At the BEEF-vdW level, Ta3Nb5Au2 (Amm2) shows a formation energy per atom of -0.04 eV per atom.
According to r²SCAN, Pb2CdS2Se (I4/mmm) has a calculated density of 7.250 g/cm³, a mean distance to the closest neighbouring atom of 2.796 Å, a lattice parameter a of 4.180 Å, a lattice constant c of 17.56 Å and an avg. NN distance at the Cd site (6 neighbors) of 2.866 Å.
According to r²SCAN, La$_{2}$Ge$_{2}$Se (R-3m) has a lattice parameter a of 4.355 Å, a lattice constant c of 23.81 Å, a calculated density of 6.393 g/cm³, a mean distance to the closest neighbouring atom of 2.900 Å, a minimum distance from La to its nearest neighbors of 3.147 Å and a first-shell La bond distance (max.) of 3.349 Å.
At the r²SCAN level, CsPbTlCl$_{6}$ (P312) (-1% (11-20) biaxial strain) (remark: without LO-TO splitting) shows a highest Γ-point phonon frequency of 241 1/cm.
At the AM05 level, Ba$_{2}$LuFeO$_{6}$ (Fm-3m) (remark: not the ground state) shows a computed E$_{gap}$ of 0.24 eV.
At the OFR2 level, V2TaC2 (C2/c) shows a volume of 11.1 Å^3/atom.
According to PET-OMat-S (machine-learned potential), WNi$_{6}$Zn (P4/mmm) (-1% (001) biaxial strain) (remark: without LO-TO splitting) has a highest Γ-point phonon frequency of 278 1/cm.
At the AM05 level, BeMg$_{3}$Te$_{4}$ (Cm) shows a formation energy per atom of -0.64 eV per atom.
According to SG4, V$_{2}$CGe (R3m) has a volume of 11.5 Å^3/atom.
At the GGA-PBEsol level, ZnTe (F-43m) (+1.5% shear strain between [001] and [110]) shows a wavenumber of the lowest-lying optical phonon at the Brillouin zone centre (negative if imaginary) of 180.7 1/cm.
According to r2SCAN+rVV10, ZrTiN$_{2}$O (C2/m) has a harmonic average of the effective mass of holes over crystal directions of 0.355 m_e.
At the GGA-PBEsol level, chalcopyrite AgAlSe$_{2}$ shows a volume of 24.0 Å^3/atom. In the lab, it shows a volume of 23.83 Å³/atom (diffraction).
According to AM05, AlGaN2 (P3m1) (2 + 2 superlattice) has a volume of 10.9 Å^3/atom.
According to GGA-PBEsol, Be$_{2}$Cd$_{2}$ZnHgS$_{6}$ (Cm) has a wavenumber of the lowest-lying optical phonon at the Brillouin zone centre (negative if imaginary) of 27.24 1/cm.
At the HSE level, CaInAuAl (Cmc2$_{1}$) shows a computed E$_{gap}$ of 0.00 eV.
At the HSE level, NbCuZn$_{2}$ (P4/mmm) shows a formation energy per atom of -0.12 eV per atom.
At the LDA level, KAuSe (Cmcm) shows a harmonic average of the effective mass of holes over crystal directions of 0.643 m_e.
According to r²SCAN, Mo$_{8}$CrW (P-1) has a mean bond length at the W site for 8-fold coordination of 2.707 Å.
According to GGA-PBEsol, VTaSi (P4/nmm) has a volume of 15.2 Å^3/atom.
According to SCAN+rVV10, inverse Heusler Fe$_{2}$CoSi (-0.75% (001) biaxial strain) has an electronic density of states near the Fermi level (within about 0.2 eV) of 0.331 states/eV per atom, a mean carrier speed at the Fermi energy of 4.696 10⁵ m/s, a near-E$_{F}$ spin polarization of 59.92 %, a largest local spin magnetic moment μ$_{spin}$ of 2.765 Bohr magnetons, a strain-induced change in total energy of 1.177 meV per atom and a mean in-plane normal stress in the tension-positive convention of -2.582 GPa.
According to r²SCAN, Co$_{3}$RuGeSi$_{3}$ (R3) has an electronic density of states near the Fermi level (within about 0.2 eV) of 0.376 states/eV per atom, a near-E$_{F}$ spin polarization of -48.20 % and a largest local spin magnetic moment μ$_{spin}$ of 0.478 Bohr magnetons.
According to GGA-PBEsol, LuHfNbO6 (P-31c) has a second-order elastic constant C$_{33}$ of 177.9 GPa, a second-order elastic constant C$_{44}$ of 88.65 GPa, a Voigt-Reuss-Hill Poisson ratio ν$_{VRH}$ of 0.288, an aggregate compressional wave velocity V$_{P}$ of 5.871 km s⁻¹, a transverse wave speed c$_{T}$ in a polycrystalline solid of 3.203 km s⁻¹ and a Debye temperature (elastic) of 456.4 K.
According to vdW-DF3-opt1, Au$_{3}$VS$_{3}$Se (R3m) has a m$_{e}$* of 0.49 m_e.
At the optB88-vdW level, Y$_{2}$InSi (Amm2) shows a computed E$_{gap}$ of 0.00 eV.